Lu2Mg3O6 (Cmc21) by HSE06 hybrid DFT -> calculated energy gap 5.72 eV
AuP5O13 (Cc) by HSE06 hybrid DFT -> calculated energy gap 2.96 eV
V2W4O17 (C2/m) by r²SCANh -> calculated energy gap 3.06 eV
NaV2O4F (Pmmn) by HSE06 hybrid DFT -> calculated energy gap 3.96 eV
3R-AgScO2 by HSE06 hybrid DFT -> calculated energy gap 3.51 eV; vs experiment: optical gap = 3.8 eV (powder, diffuse reflectance)
Mg7Ge9O24 (P2) by HSE06 hybrid DFT -> calculated energy gap 2.66 eV
ScMn2N (P4/nmm) by r2SCAN meta-GGA -> calculated energy gap 0.00 eV
Mg2Sc2Te5 (P63/mmc) by r²SCAN+rVV10 -> calculated energy gap 1.19 eV
LaCuTe2 (Pnma) by DD-r²SCANH with spin-orbit coupling -> calculated energy gap 1.41 eV
Ti8Ge16O47Se (P1) by HSE06 hybrid DFT -> calculated energy gap 3.31 eV
ZrNb2N4 (P63/mmc) by r2SCAN meta-GGA -> calculated energy gap 0.34 eV
β-InSe by HSE06 hybrid DFT -> calculated energy gap 0.87 eV; vs experiment: band gap = 1.34 eV (as the energy of the lowest free exciton, at 17 K, by optical absorption, on a single crystal)
La2MgSnO6 (P21/c) by DD-RSH-CAM with spin-orbit coupling -> calculated energy gap 6.97 eV
WTeSe (Pnma) by HSE06 hybrid DFT -> calculated energy gap 1.43 eV
NbMn6RuAs2 (P4mm) by r2SCAN meta-GGA -> calculated energy gap 0.00 eV
Ir4Ga (I4/mmm) by DFT (PBEsol) -> calculated energy gap 0.00 eV